HSE run on LiLa2O3H [Immm] finished: calculated band gap = 3.15 eV
GGA-PBEsol run on CrIr2Rh [I-4m2], (100) surface, 7.5 Å film finished: calculated band gap = 0.00 eV
HSE12 run on CuIrS2 [P21/m], (110) surface, 12.2 Å film finished: calculated band gap = 2.07 eV
LDA run on Co2PdNi6 intermetallic [C2/m], (001) surface plane, film 21.3 angstroms in thickness finished: calculated band gap = 0.00 eV
r²SCAN run on CsNaPo [P4/nmm], (100) surface, 10.7 Å film finished: calculated band gap = 1.88 eV
HSE run on V4Rh intermetallic [C2/m] finished: calculated band gap = 0.00 eV
rVV10+SOC run on manganese sulfide (MnS2) [R-3m], isolated sheet, 1-layer finished: calculated band gap = 0.00 eV; vs lab value: bulk MnS2 (Pa-3): band gap = 2.0 eV (approximate value quoted from Zhou et al.)
HSE run on AgIn5, (010) film, about 13 Å thick, with Pb for the outermost In finished: calculated band gap = 0.00 eV
HSEsol run on lanthanum copper aluminum silicide (La2CuAl6Si4) [R-3m] finished: calculated band gap = 0.00 eV
PBEsol+SOC run on strontium vanadium cobalt phosphide (SrVCoP2) [I-4m2], (100) surface plane, film 3.8 angstroms in thickness finished: calculated band gap = 0.00 eV
B3PW91 run on matlockite-type BaHCl finished: calculated band gap = 4.72 eV
DD-r2SCANH run on Ruddlesden–Popper Cs2PbCl2I2 finished: calculated band gap = 4.31 eV; vs lab value: band gap = 3.04 eV (Ruddlesden-Popper, direct)
HSE run on Ta7V6 intermetallic [R-3m], (10-11) surface plane, film 12.9 angstroms in thickness finished: calculated band gap = 0.00 eV
HSE run on HgGePAs [Cc] finished: calculated band gap = 0.28 eV
BLYP run on CaMg5Ga2 intermetallic [Immm], (010) surface plane, film 12.6 angstroms in thickness finished: calculated band gap = 0.00 eV
TM run on vanadium sulfide (VS) [Pnma] finished: calculated band gap = 0.00 eV
HLE17 run on ordered Si0.5Ge0.25Sn0.25 [Ama2], (100) surface plane, H-terminated 12.1 Å slab finished: calculated band gap = 1.08 eV
r²SCAN run on francium chromium selenide (FrCrSe2) [R3m] finished: calculated band gap = 1.10 eV
GGA-PBEsol run on zirconium nitride (Zr4N3) [I4/mmm], (100) surface plane, film 4.5 angstroms in thickness finished: calculated band gap = 0.00 eV
HSE12 run on Bi2Ge2O7 [C2/m], (110) surface plane, film 5.7 angstroms in thickness finished: calculated band gap = 4.31 eV
r²SCAN run on lanthanum rhodium germanide (LaRh4Ge2) [P42/mnm], (100) surface plane, film 11.6 angstroms in thickness finished: calculated band gap = 0.00 eV
HSE run on RbNa2SbO4 [I-42m], (100) surface plane, film 8.9 angstroms in thickness finished: calculated band gap = 4.15 eV
PBEsol+DMFT run on Rh4Co intermetallic [C2/m] finished: calculated band gap = 0.00 eV
SCAN+rVV10 run on Li3CeBi2 intermetallic [P-3m1] finished: calculated band gap = 0.00 eV
HSE run on CoSn2 intermetallic, film, in (100) orientation,, ≈13 Å thick, Sn → Ge substitution at the outermost Sn sites finished: calculated band gap = 0.00 eV
r2SCAN+rVV10 run on NaIO3 [Pnma] finished: calculated band gap = 4.14 eV
HSE run on manganese copper sulfide (MnCu4S5) [I-4] finished: calculated band gap = 0.00 eV
HSE run on Sc5RhAg4 intermetallic [P4/mmm], (101) surface plane, film 9.7 angstroms in thickness finished: calculated band gap = 0.00 eV
LDA run on NiAuSn6 intermetallic [C2/m], (100) surface plane, film 9.4 angstroms in thickness finished: calculated band gap = 0.00 eV
MS0 run on bismuth aluminum telluride (BiAlTe3) [P21/m], (010) surface plane, film 8.3 angstroms in thickness finished: calculated band gap = 1.14 eV
HSE run on MgCd4O5 [I-4], (100) surface, 7.8 Å film finished: calculated band gap = 1.17 eV
HSE run on NbNiGe [I4/mmm], (001) surface, 6.4 Å film finished: calculated band gap = 0.00 eV